Computed values

Crystal & Space group & Case & Theory & Remark & Result & expt. \\
\hline
ordered ScIn$_{0.5}$Ga$_{0.5}$O$_3$ & Cm, #8 & +0.75% uniaxial deformation along [010] & PBE & - & E$_{strain}$ 0.390 meV/atom; longitudinal stress in uniaxial tension (+) or compression (−) 1.371 GPa & - \\
BiIn$_3$O$_6$ & R3, #146 & (11$\bar{2}$0) biaxial strain, ε$_∥$ = +2.4%, ε$_⊥$ = 0 & PBE & doubtful & reciprocal of the direction-averaged inverse hole effective mass 2.619 m_e & - \\
HfB & Fm$\bar{3}$m, #225 & in the HfC lattice & PBEsol & - & VRH Poisson's ratio 0.312; aggregate compressional wave velocity V$_P$ 5.861 km s⁻¹; aggregate shear-wave velocity V$_S$ 3.064 km s⁻¹; Debye temperature derived from elastic moduli 442.7 K & - \\
ScCuOTe & Pmm2, #25 & - & SevenNet-l3i5 (machine-learned potential) & - & lowest optical-branch frequency at the BZ center (negative for an imaginary mode) 57.51 cm⁻¹ & - \\
ordered Zn$_{0.25}$Hg$_{0.75}$Te & Cm, #8 & - & PBE & - & volume 35.2 A^3/atom & - \\
Cu2InAlO4 & C2/m & - & MS2 & - & calculated E$_g$ 0.92 eV & - \\
KVSb$_4$ & Pnma, #62 & - & PBE & - & volume 30.3 A^3/atom & - \\
Ti$_3$VO$_8$ & P$\bar{4}$m2, #115 & +1.6% uniaxial deformation along [001] & rSCAN & - & calculated E$_g$ 0.00 eV & - \\
24R-SiC & R3m, #160 & - & rev-vdW-DF2 & - & volume 10.4 A^3/atom & volume = 10.37 Å³/atom (24-layer polytype, diffraction) \\
SnSi3Ge4 & R3m & -3.6% biaxial strain in the (10-10) plane, other dimensions held & LDA & - & DOS near E$_F$ (about ±0.2 eV) 0.088 states/eV per atom; E$_{strain}$ 36.38 meV/atom; half-trace of the in-plane stress tensor (compression negative) -7.673 GPa & - \\
LaAg3Si2 & P6/mmm & - & PBE & - & volume 20.0 A^3/atom & - \\
BaSrTiSnO6 & F-43m & - & PBEsol & - & reciprocal of the direction-averaged inverse hole effective mass 1.062 m_e & - \\
Li2TaNbO6 & R-3 & - & PBEsol & - & CBM effective mass 0.60 m_e & - \\
HfTi$_5$N$_6$ & C2/m, #12 & - & PBEsol & - & smallest first-neighbour distance of nitrogen 2.063 angstrom; maximum distance from N to its first-shell neighbors 2.180 angstrom & - \\
ZnGeCl6 & R-3 & - & r2SCAN+D3(BJ) & - & CBM effective mass 0.58 m_e & - \\
HfSiC$_2$ & P6$_3$mc, #186 & - & PET-OMAD-S (machine-learned potential) & - & volume 13.0 A^3/atom & - \\
MgCdZn2S4 & Cm & - & HSE06@PBE & - & calculated E$_g$ 3.08 eV & - \\
IrPdSi$_2$ & Pmn2$_1$, #31 & - & PBE & - & formation energy from the elements -0.64 eV atom⁻¹ & - \\
GaAl$_2$N$_3$ & Immm, #71 & - & GW (G0W0 from PBE) & - & calculated lowest direct band-gap energy E$_{dir}$ 3.986 eV & GaAl2N3 (alloy, P63mc): band gap = 4.87 eV (film, optical transmittance and reflectance) \\
ordered K$_{0.5}$Na$_{0.5}$CrSe$_2$ & C2/m, #12 & (010)-layered antiferromagnetic order & HSEsol & - & total magnetic moment per atom 0.00 μ_B/atom & - \\
ordered Ga$_{0.75}$Al$_{0.25}$N & P3m1, #156 & - & MACE-MPA-0 (machine-learned potential) & - & volume 11.4 A^3/atom & - \\
AgCuO & Cmme, #67 & - & LDA & - & formation energy from the elements -0.39 eV atom⁻¹ & - \\
ordered Ga$_{0.5}$Al$_{0.5}$P$_{0.5}$Sb$_{0.5}$ & I2$_1$2$_1$2$_1$, #24 & sheared by +3.6% between the [100] and [001] axes & PBE & - & reciprocal of the direction-averaged inverse hole effective mass 0.150 m_e; E$_{strain}$ 4.608 meV/atom; stress in shear 1.626 GPa & - \\
ordered In$_{0.5}$Al$_{0.5}$P$_{0.5}$As$_{0.5}$ & R3m, #160 & sheared by +6.75% between the [1$\bar{1}$00] and [0001] axes & PBE+D3 & - & E$_{strain}$ 9.789 meV/atom; stress in shear 1.871 GPa & - \\
ordered Hf$_{0.5}$Zr$_{0.5}$N & P4/mmm, #123 & (001) biaxial strain, ε$_∥$ = +3%, ε$_⊥$ = 0 & PBE & - & lowest optical-branch frequency at the BZ center (negative for an imaginary mode) 154.7 cm⁻¹ & - \\
Co4InBi & P-6m2 & - & PBE & - & formation energy from the elements 0.41 eV atom⁻¹ & - \\
Co$_5$ZnO$_8$ & F$\bar{4}$3m, #216 & - & PBE+U & - & maximum spin magnetic moment on a single atom 2.650 Bohr magnetons & - \\
PbCaZr$_2$O$_6$ & P4/mmm, #123 & - & PBE & - & volume 14.4 A^3/atom & - \\
YAlN$_2$ & I4$_1$/amd, #141 & - & PBEsol & - & CBM effective mass 0.33 m_e & - \\
HfTi3Si4 & P21/m & - & r²SCAN & - & a-axis length 6.614 angstrom; b-axis lattice constant 3.663 angstrom; c 10.13 angstrom; theoretical density 5.880 g/cc; average nearest-neighbour interatomic distance 2.496 angstrom; lattice angle β of the conventional cell 90.51 degrees & - \\
C54 TiSi$_2$ & Fddd, #70 & -1.2% uniaxial deformation along [100] & PET-OMAD-S (machine-learned potential) & - & volume 13.7 A^3/atom & unstrained TiSi2 (Fddd): volume = 14.14 Å³/atom (diffraction) \\
PdNiGe & P4/nmm & - & SCAN & - & volume 13.3 A^3/atom & - \\